Calculated properties

Calculations on WNiIr2 (space group Cmcm) with PBEsol yield a bulk modulus of 343 GPa.
Experimentally, Ba2TiSi2O8 (P4bm) has a bulk modulus of 56.9 GPa (fresnoite, single crystal, 298 K, adiabatic). Calculations on fresnoite (Ba$_2$TiSi$_2$O$_8$) with r2SCAN yield a bulk modulus of 90 GPa.
Calculations on Li9Nb3Cd2 (space group P4/mmm) with PBEsol yield a bulk modulus of 32 GPa.
Calculations on LiNi$_2$Ga$_3$ (space group P6/mmm) with r2SCAN yield a bulk modulus of 96 GPa.
Calculations on LiCl3 (space group C2/m) with r²SCAN+rVV10 yield a bulk modulus of 24 GPa.
With r²SCAN+rVV10, we obtain for SbOF (space group P2$_1$) a bulk modulus of 24 GPa.
With r²SCAN+rVV10, we obtain for Cs$_2$S$_2$ (space group P6$_3$/mmc) a bulk modulus of 16 GPa.
Experiment gives ThTe (Pm-3m) a bulk modulus of 102 GPa (high-pressure X-ray diffraction). With r2SCAN, we obtain for CsCl-type ThTe a bulk modulus of 87 GPa.